Simulation summary

Calculations on orthorhombic Ta$_2$Ni$_2$Sn (space group Cmmm, no. 65) with PET-OMat-S (machine-learned potential) yield a compression modulus of 167 GPa.

With rVV10, we obtain for trigonal Li$_2$H$_6$PtO$_6$ (space group P$\bar{3}$, no. 147) (-1.5% (0001) biaxial strain) a theoretical minimum direct energy gap of 2.492 eV.

With r²SCAN+D3(BJ)-ATM, we obtain for perovskite LaScO$_3$ (+2.4% strain along [010], no Poisson relaxation) (remark: without LO-TO splitting) a highest optical phonon frequency at Γ of 656 cm-1.

Experimentally, unstrained MnSiO3 (P-1) has a volume of 11.60 Å³/atom (diffraction). With DFT-r2SCAN, we obtain for MnSiO3 (space group R-3) (+0.8% biaxial strain in the (0001) plane) a volume per atom of 9.5 Å3/atom.

With PBE0@PBE, we obtain for trigonal Ga$_3$P$_2$As (space group P3m1, no. 156) a theoretical minimum direct energy gap of 2.818 eV.

Calculations on tetragonal Cu$_2$HgPbS$_4$ (space group I$\bar{4}$2m, no. 121) (at p = 1 GPa) with DFT-r2SCAN yield a lattice parameter a of 5.600 Å, a c of 11.16 Å, a crystal density of 6.293 g/cm3, an avg. NN distance r$_{NN}$ of 2.359 Å, a distance from sulfur to the closest atom in its first coordination shell of 2.287 Å and a longest center-to-vertex distance in the S coordination polyhedron of 2.591 Å.

Calculations on trigonal Ca$_2$LaS$_3$ (space group P$\bar{3}$m1, no. 164) with r²SCAN+SOC yield a theoretical energy band gap of 0.00 eV.

With PET-OMat-S (machine-learned potential), we obtain for hexagonal GaBr$_2$I (space group P6$_3$/mmc, no. 194) ((11$\bar{2}$0) in-plane biaxial strain of -1.5%, no out-of-plane cell relaxation) a strain energy of 2.526 meV atom⁻¹ and a ⟨σ$_∥$⟩ (tension positive) of -0.640 GPa.